formula, space group, measured, method, remark, highest zone-center phonon frequency [cm-1]
Ra2LuTaO6, No. 166, -, PBE0, without LO-TO splitting, 813
ScTaO4, C2/m, -, r2SCAN0, without LO-TO splitting, 905
LiBa3Ta2O5(BO3)2F, Amm2, -, DFT (r2SCAN), without LO-TO splitting, 1376
NdTiTaO6, No. 7, -, r2SCANh, without LO-TO splitting, 860
calcium titanate, No. 57, -, r2SCANh, without LO-TO splitting, 845
Rb3Ba2WReSiO12, No. 2, -, r2SCAN0, without LO-TO splitting, 1057
Mg2Si2As3P, No. 5, -, DFT (r2SCAN), without LO-TO splitting, 452
MgCdSi2P4, Pc, -, HSEsol, without LO-TO splitting, 513
barium aluminate, No. 162, -, r2SCANh, without LO-TO splitting, 959
BeFeF4, No. 63, -, r2SCAN+rVV10, without LO-TO splitting, 886
InSi2P, No. 11, -, r2SCAN+rVV10, without LO-TO splitting, 495
CuAu-ordered GaAlAs2, No. 115, -, r2SCAN+rVV10, without LO-TO splitting, 377
ZnTiMoO6, No. 60, -, r2SCANh, without LO-TO splitting, 914
GeNbWO5N, No. 9, -, r2SCANh, without LO-TO splitting, 981
wurtzite beryllium telluride, -, "BeTe (F-43m): highest zone-centre phonon = 461 cm⁻¹ (film, Raman scattering)", HSEsol, without LO-TO splitting, 522
Zn(OH)2·H2O, No. 159, -, DFT (r2SCAN), without LO-TO splitting, 3708
Na2TiF6, R3, -, DFT (r2SCAN), without LO-TO splitting, 612
lithium chloride, No. 186, "LiCl (Fm-3m): highest zone-centre phonon = 201 cm⁻¹ (film, far-infrared transmission)", DFT (r2SCAN), without LO-TO splitting, 375
CaGaB3O7, No. 67, -, DFT (r2SCAN), without LO-TO splitting, 1210
NaLiMg2Al(PO4)3, Iba2, -, DFT (r2SCAN), without LO-TO splitting, 1177
CdAu2SiS4, No. 122, -, r2SCANh, without LO-TO splitting, 533
Ba4HfTi3O12, No. 160, -, DFT (r2SCAN), without LO-TO splitting, 795
Ca3SnTe4, No. 221, -, r2SCAN+rVV10, without LO-TO splitting, 174
NiV2O6, C2/m, -, r2SCAN+U, without LO-TO splitting, 944